At the DFT-PBEsol level, ScZr4Zn5 (P4/mmm, #123) shows a DOS within ~0.4 eV of E_F of 0.674 states/eV per atom.
In the lab, undoped Ba2YTaO6 (Fm-3m) shows a band gap of 4.6 eV (powder, diffuse reflectance). According to hybrid DFT (HSE06), Ca_{Y} in tetragonal double perovskite Ba2YTaO6 (on 1 of 4 sublattice sites) has a calculated width of the largest electronic gap close to E_F of 4.981 eV, a calculated E_LUMO − E_HOMO of 0.000 eV, a net spin magnetisation per cell of 1 μ_B and a largest atomic spin magnetic moment of 0.070 μ_B.